DFT results

INbS in F-43m, No. 216; r2SCAN+rVV10 (remark: the magnetic order is undecided); maximum on-site magnetic moment 0.39 Bohr magnetons; volume magnetization μ0M 0.08 T; magnetic energy difference ΔE = E_other − EFM (lowest-energy other order) 0.0 meV per magnetic atom
HfI6Tl2 in P21/c, No. 14; r2SCAN+rVV10; formation enthalpy -0.93 eV atom⁻¹
Br6Cs2LiSc in R-3m, No. 166; r2SCAN; volume per atom 32.7 Å³ per atom
Er7Au2 in C2/c; r2SCAN; ρ 10.34 g/cm³; electronic density of states at the Fermi level N(EF) 0.64 per eV per atom
ClCrMnS2 in Pnma, No. 62; r2SCAN; ρ 3.61 g/cm³; formation energy with respect to competing phases 81 meV atom⁻¹; cohesive energy of the solid 3.96 eV atom⁻¹
BaFe2LaO6 in P4/mmm, No. 123; r2SCAN+U; volume per atom 12.2 Å³ per atom
RbAs4O6I in P6/mmm; DD-r2SCANH with spin-orbit coupling; calculated band gap 4.48 eV
CdH2O2 in Cm, No. 8; r2SCAN+D4; ρ 4.94 g/cm³; formation energy with respect to competing phases -27 meV atom⁻¹; vs expt.: density = 4.81 g/cm³ (γ, monoclinic Im, powder, directly measured density, not X-ray)
Al2NiPt in Fm-3m, No. 225; PBE; ρ 9.46 g/cm³; formation energy with respect to competing phases 36 meV atom⁻¹; cohesive energy of the solid 5.10 eV atom⁻¹; electronic density of states at the Fermi level N(EF) 0.39 per eV per atom
Br2Mn in Cmcm, No. 63; r2SCAN+U+rVV10; total magnetic moment per atom 0.00 Bohr magnetons per atom
wurtzite CdS in P63mc, No. 186; r2SCAN+rVV10; ρ 4.79 g/cm³; formation energy with respect to competing phases -395 meV atom⁻¹; cohesive energy of the solid 2.99 eV atom⁻¹; vs expt.: density = 4.84 g/cm³ (wurtzite), cohesive energy = 538 kJ/mol (heats of formation)
MgO5V4 in R3m, No. 160; r2SCAN+U; maximum on-site magnetic moment 2.14 Bohr magnetons; volume magnetization μ0M 0.00 T; magnetic energy difference ΔE = E_other − EFM (lowest-energy other order) -398 meV per magnetic atom
AgMg3 in Fm-3m, No. 225; r2SCAN; volume per atom 19.6 Å³ per atom
Be2CoV in I4/mmm, No. 139; r2SCAN; calculated band gap 0.00 eV
AlH6O12U3 in R-3, No. 148; r2SCAN; volume per atom 11.6 Å³ per atom
O3SbTl in P-31c, No. 163; r2SCAN+rVV10; ρ 7.21 g/cm³; formation energy with respect to competing phases -82 meV atom⁻¹; cohesive energy of the solid 4.17 eV atom⁻¹
GdZrReB6 in Pmma; r2SCAN; shear modulus of elasticity 218 GPa; Young's modulus E 500 GPa
Sc3Ti in P63/mmc, No. 194; PBE; ρ 3.36 g/cm³; formation energy with respect to competing phases 66 meV atom⁻¹; cohesive energy of the solid 4.34 eV atom⁻¹; electronic density of states at the Fermi level N(EF) 1.76 per eV per atom
CrF5Rb2 in P4/mmm, No. 123; HSE06; HSE06 band gap reduction on ferromagnetic spin alignment 0.61 eV; Eg (HSE06, FM) 4.50 eV
AgAuBr4 in C2/c, No. 15; HSE06; calculated Eg^dir 1.61 eV
ordered Rb0.5K0.5BaF3 in P21/m, No. 11; r2SCAN; ρ 4.39 g/cm³; formation energy with respect to competing phases 47 meV atom⁻¹; cohesive energy of the solid 4.72 eV atom⁻¹
IrSc2 in I4/mcm, No. 140; r2SCAN (remark: the magnetic order is undecided); maximum on-site magnetic moment 0.10 Bohr magnetons; volume magnetization μ0M 0.07 T; absolute value of the spin polarization at EF 20 %; magnetic energy difference ΔE = E_other − EFM (lowest-energy other order) 2 meV per magnetic atom
NiSi2WZr2 in P-62m, No. 189; r2SCAN; shear modulus of elasticity 89 GPa; Young's modulus E 228 GPa
NaBePO4 in I-4; r2SCAN; volume per atom 11.1 Å³ per atom; vs expt.: NaBePO4 (P21/c): volume = 10.74 Å³/atom (diffraction)